Simulation summary

Q: What does DFT-LDA give for a 2D slab of CdBiSbTe4 (on the lattice of MnBiSbTe4)?
A: The CBM depth below vacuum is 4.55 eV.

Task: estimate the r2SCAN+D3(BJ) result for cubic Ag2Pb (Fm-3m) (on the lattice of Mg2Pb).
Answer: DOS within ~0.2 eV of EF 0.423 states/eV per atom and Fermi velocity averaged over the Fermi surface 9.806 10⁵ m/s

Task: estimate the DFT-LDA result for orthorhombic GeSi2O6 (C222).
Answer: theoretical bandgap 5.22 eV

Task: estimate the r²SCAN result for hexagonal HfAuGa (P-6m2) (+4.5% biaxial strain in the (0001) plane).
Answer: DOS within ~0.2 eV of EF 0.415 states/eV per atom

Q: What does MACE-MPA-0 (machine-learned potential) give for orthorhombic SnHfS4 (Cmmm)?
A: The heat of formation is -0.83 eV per atom.

Task: estimate the GGA-PBE result for tetragonal Nb3Si (I-4) (-0.75% biaxial strain in the (001) plane).
Answer: cell length a 10.23 Å, lattice parameter c 5.185 Å, crystal density 7.513 g/cm3, avg. NN distance rNN 2.591 Å, shortest Si nearest-neighbour distance 2.581 Å and longest Si–X distance (X = first-shell neighbor) 2.903 Å
Experiment gives unstrained Nb3Si (hexagonal) a density of 7.8 g/cm³.

Q: What does PBE+U give for cubic Fe3Bi4O6F6 (I-43m)?
A: The maximum atom-resolved spin moment is 3.760 μB.

Q: What does DFT-LDA give for orthorhombic SrPbHfTiO6 (Pmmm) (-3% biaxial strain in the (001) plane)?
A: The theoretical direct gap Eg,dir is 2.351 eV.

Task: estimate the GGA-PBEsol result for rhombohedral PbHgSeTe (R3m).
Answer: average volume per atom 27.7 Å3/atom

Task: estimate the GGA-PBE result for Fe4Co3Pt (P4/mmm) (+2% biaxial strain in the (100) plane).
Answer: lattice parameter c 2.937 Å, crystal density 10.03 g/cm3, avg. NN distance rNN 2.479 Å, shortest Pt nearest-neighbour distance 2.609 Å, longest Pt–X distance (X = first-shell neighbor) 2.968 Å and ε⊥ (normal to the (100) plane) -2.813 %

Task: estimate the r²SCAN result for orthorhombic Au2Cu2In3Sn (Pmm2) (-2% biaxial strain in the (010) plane).
Answer: half-trace of the in-plane stress tensor (compression negative) -1.716 GPa

Q: What does GGA-PBEsol give for hexagonal MoReTe4 (P-6m2)?
A: The DOS within ~0.2 eV of EF is 0.634 states/eV per atom and the maximum atom-resolved spin moment is 0.077 μB.

Q: What does SevenNet-l3i5 (machine-learned potential) give for tetragonal KNbF6 (P42/mcm)?
A: The heat of formation is -3.15 eV per atom.

Q: What does PET-OMAD-S (machine-learned potential) give for a sheet of GaHO2?
A: The lowest ω_opt(Γ) (< 0 if imaginary) is 87.66 1/cm.

Task: estimate the DFT-LDA result for hexagonal AlBNSb (P-6m2) (remark: doubtful: the gap is so narrow that the bands may be crossed or inverted).
Answer: theoretical bandgap 0.06 eV

Task: estimate the PBE+U result for orthorhombic Eu3ReB7 (Cmcm).
Answer: heat of formation -0.10 eV per atom

Q: What does PET-OMat-S (machine-learned potential) give for trigonal Mg3HgS4 (P3m1)?
A: The lowest ω_opt(Γ) (< 0 if imaginary) is 35.34 1/cm.

Task: estimate the GGA-PBE result for CsCl-type CoAl.
Answer: C44 141.3 GPa, νH 0.246, longitudinal sound velocity vl (polycrystalline) 7.280 km/s, isotropic aggregate VS 4.222 km/s and Debye temperature (elastic) 616.3 K
In the lab, CoAl (Pm-3m) shows a Debye temperature of 630 K (calorimetric, adiabatic low-temperature calorimetry).

Task: estimate the Tersoff (force field) result for 2H-Ge (-2.4% biaxial strain in the (10-10) plane, other dimensions held).
Answer: lowest ω_opt(Γ) (< 0 if imaginary) 108.9 1/cm

Task: estimate the GW (G0W0 from PBE) result for cubic CsKTe (F-43m).
Answer: theoretical direct gap Eg,dir 3.714 eV

Task: estimate the PET-OMat-S (machine-learned potential) result for tetragonal HfZrN2 (P4/mmm) (on the lattice of HfTiN2).
Answer: C44 105.9 GPa, νH 0.310, longitudinal sound velocity vl (polycrystalline) 7.275 km/s, isotropic aggregate VS 3.818 km/s and Debye temperature (elastic) 575.5 K

Q: What does PET-MAD-S 1.6 (machine-learned potential) give for monoclinic Ti2SnMoS8 (C2/m) (+5.4% shear strain between [010] and [100])?
A: The energy relative to the unstrained structure is 6.704 meV/atom and the τ is 1.913 GPa.

Q: What does r²SCAN give for PbZnSSe (P4/mmm)?
A: The DOS within ~0.2 eV of EF is 0.172 states/eV per atom and the Fermi velocity averaged over the Fermi surface is 7.761 10⁵ m/s.

Task: estimate the GGA-PBEsol result for tetragonal ZrCuAl2 (P4/nmm).
Answer: C33 162.4 GPa, C44 59.07 GPa, νH 0.257, longitudinal sound velocity vl (polycrystalline) 6.042 km/s, isotropic aggregate VS 3.456 km/s and Debye temperature (elastic) 450.6 K